## YbCo$_{2}$Si$_{2}$ in I4/mmm, No. 139
DFT-r2SCAN results
remark: the magnetic order is undecided
largest atomic moment: 0.34 μB
magnetisation: 0.05 T
size of the spin polarisation at Fermi level: 52 %
lead of parallel spins over the best other order: 1 meV per magnetic atom
experiment: saturation moment per atom = 0.136 μB (in a saturating field, along c, 0.05 K, Faraday magnetometry)

## Tl2ThCl6 in R-3
r²SCAN+rVV10 results
calculated band gap: 4.6 eV